Computed values

Zn2SnGeO6 in R3, -1.5% uniaxial strain along [0001] by MACE-MPA-0+D3(BJ) (machine-learned potential) -> volume 10.5 Å³ per atom
N2SiZn in P-6m2, hexagonal by PBEsol+D3(BJ) -> volume 11.1 Å³ per atom
YAgOSe in R3m, at 4 GPa by PET-OMAD-S (machine-learned potential) -> volume 17.1 Å³ per atom
Ag2HfO6W in C2, monoclinic by DFT (PBE) -> volume 16.7 Å³ per atom
SnGeTe2 in R-3m by DFT (PBEsol) -> volume 28.3 Å³ per atom
Al2PSb in R3m, rhombohedral by DFT (PBEsol) -> volume 24.6 Å³ per atom
NiRu in P4/mmm, tetragonal, under uniaxial strain of -1.5% in the [100] direction by DFT-LDA -> volume 11.6 Å³ per atom
AlB2GaN4 in Amm2, orthorhombic, under uniaxial strain of +1% in the [100] direction by SevenNet-l3i5+D3(BJ) (machine-learned potential) -> volume 8.3 Å³ per atom
MnVP2 in P-3m1 by PET-OMat-S (machine-learned potential) -> volume 12.8 Å³ per atom
Co3NiSi8 in C2/m, monoclinic, under biaxial strain of +0.5% in the (001) plane by GFN1-xTB (tight binding) -> volume 13.9 Å³ per atom
zinc-blende AlP, under biaxial strain of +0.5% in the (110) plane by MACE-MPA-0 (machine-learned potential) -> volume 20.8 Å³ per atom
Al3La3N2O6 in Cm, monoclinic, under uniaxial strain of +3% in the [010] direction by DFT (PBEsol) -> volume 15.1 Å³ per atom
Au2CuSb2 in I4/mmm, tetragonal by DFT (PBE) -> volume 22.4 Å³ per atom
AlLaNi in P-62m, hexagonal by PET-OMat-S (machine-learned potential) -> volume 20.3 Å³ per atom
CoNi2Si6 in Immm, orthorhombic, under biaxial strain of -1.5% in the (001) plane by GFN1-xTB (tight binding) -> volume 14.2 Å³ per atom
HfSSe in C2/m, monoclinic by r²SCAN+rVV10 -> volume 23.9 Å³ per atom
CaSrSn2O6 in P4/mmm, at 4 GPa by DFT (PBEsol) -> volume 12.9 Å³ per atom
HgLuV in Fmm2, orthorhombic, under biaxial strain of -2% in the (010) plane by MACE-MPA-0 (machine-learned potential) -> volume 20.4 Å³ per atom
OZn, under biaxial strain of -2.4% in the (0001) plane by DFT (PBEsol) -> volume 11.5 Å³ per atom; vs experiment: unstrained OZn (P63mc): volume 11.90 Å³/atom (293 K, diffraction)
LaRu2Ge2 in I4/mmm, -2% biaxial strain in the (110) plane by MACE-MPA-0 (machine-learned potential) -> volume 18.7 Å³ per atom
rock-salt RbCl in Fm-3m, at 4.5 GPa by SCAN -> volume 30.0 Å³ per atom; vs experiment: RbCl (Fm-3m) at ambient pressure: volume 35.60 Å³/atom (diffraction)
Al3AsSb2 in P3m1, trigonal by PET-OMAD-S (machine-learned potential) -> volume 27.0 Å³ per atom
B2 CoGa in Pm-3m, -3% biaxial strain in the (001) plane by DFT (PBEsol) -> volume 11.3 Å³ per atom; vs experiment: unstrained CoGa (Pm-3m): volume 11.98 Å³/atom (diffraction)
In3As2Sb in P3m1 by DFT (PBEsol) -> volume 30.3 Å³ per atom